[r2SCAN meta-GGA] (0001)-oriented D019 Ti3Sn surface in P6_3/mmc, 4.7 Å thin film: surface energy σ = 1.6 J/m²
[HSE06 hybrid DFT] BaLa2Se3 in P-3m1: calculated bandgap = 0.0 eV
[PET-OMAD-S (machine-learned potential)] Ti2WCuAl8 in Amm2, Al-site Ge (Ge_Al) (next to 6 Al, 2 Cu, 2 Ti and 2 W), substitution level 1/24: ΔE_sub = 0.2 eV
[LAK] NbRuAl2 in P4/mmm, Cd substituting for Al, 25% Cd: density of states N(E) averaged over approximately EF ± 0.4 eV = 0.609 states/eV per atom
[r2SCAN meta-GGA] Fe13Si2 in P-1: cell parameter a = 4.039 Å, lattice parameter b = 6.393 Å, length of lattice vector c = 7.315 Å
[r2SCAN meta-GGA] Ba5SbP2 in Fmmm, Te substituting for P, 1 in 8: ΔE_sub = -0.5 eV
[Stillinger-Weber (force field)] Cd2Zn3Se2Te3 in Cm: bulk modulus B = 55 GPa
[SevenNet-0 (machine-learned potential)] NaAlSnPbO6 in R3: Hill-averaged shear modulus GH = 55.63 GPa, Young's modulus (Voigt–Reuss–Hill average) = 142.9 GPa, c11 = 203.0 GPa, c12 = 92.56 GPa, c13 = 62.49 GPa, c33 = 165.6 GPa
[DFT (PBEsol)] (100)-oriented ScNiSi3 surface in Cmmm, 3.8 Å thin film: density of states N(E) averaged over approximately EF ± 0.2 eV = 0.597 states/eV per atom
[r2SCAN+rVV10] (100)-oriented Ti2Pt3Zn surface in C2/m, 8.2 Å thin film: density of states N(E) averaged over approximately EF ± 0.2 eV = 0.524 states/eV per atom, spin polarization near EF = 20.27 %, maximum atom-resolved spin moment = 0.597 μB
[WC] Mg2Rh in Cmcm, (001) surface, 13.4 Å film: workfunction = 3.0 eV
[optB88-vdW] TaW2Mo in P4/mmm, Sc substituting for Ta, 1 in 8 (remark: doubtful: it includes the strain energy of another functional's geometry): ΔE_sub = 0.8 eV
[r2SCAN+SOC] (100)-oriented CsK2Au2 surface in Cmc2_1, 7.7 Å thin film: density of states N(E) averaged over approximately EF ± 0.2 eV = 0.558 states/eV per atom
[PET-OMAD-S (machine-learned potential)] ScHf2Zr4 in R-3m: V/N = 22 Å3/atom
[HSE06 hybrid DFT] ZrS2 (zirconium disulphide) in Fd-3m: calculated bandgap = 1.2 eV [measured: ZrS2 (P-3m1): band gap = 1.78 eV (single crystal, optical absorption)]
[SOGGA] TiVAs in P4/nmm, (100) surface, 8.9 Å film (remark: doubtful: it includes the strain energy of another functional's geometry): surface energy σ = 2.3 J/m²
[r2SCAN+SOC] (100)-oriented Ca2HfO4 surface in Pbam, 5.7 Å thin film: electron affinity χ = 2.9 eV
[DFT (PBEsol)] (001)-oriented Ba4PdAu surface in C2/c, 12.7 Å thin film: density of states N(E) averaged over approximately EF ± 0.2 eV = 0.865 states/eV per atom
[DFT-LDA] In2GaAsSb2 in I-4m2, neutral Ga antisite on the Sb site (Ga_Sb), 30-atom simulation cell, with respect to the elemental phases (remark: doubtful: it includes the strain energy of another functional's geometry): defect formation enthalpy ΔHf = 1.3 eV
[TM] Mg5Zn2In in Fmmm, neutral Mg self-interstitial (Mg_i), 32-atom simulation cell, with respect to the elemental phases (remark: doubtful: it includes the strain energy of another functional's geometry): defect formation enthalpy ΔHf = 0.4 eV
[r2SCAN meta-GGA] (10-10)-oriented FePt2 surface in P-62m, 6.4 Å thin film: mean nearest-neighbor separation = 2.597 Å, film thickness (nucleus to nucleus) = 4.582 Å, shortest interatomic contact = 2.524 Å
[DFT (PBEsol)] VCrMnSi in F-43m: heat of formation = -0.4 eV atom⁻¹
[r2SCAN meta-GGA] ScFe5Ga7 in Cm, neutral Sc-on-Ga antisite (next to 5 Fe, 5 Ga and 2 Sc), 26-atom cell: density of states N(E) averaged over approximately EF ± 0.4 eV = 0.453 states/eV per atom, spin polarization near EF = -14.10 %, net spin magnetisation per cell = 21.02 μB, maximum atom-resolved spin moment = 2.677 μB
[DFT (PBEsol)] Y3Rh2Ag in P4/mmm: lowest zone-centre optic mode frequency (negative when imaginary) = 59.58 cm-1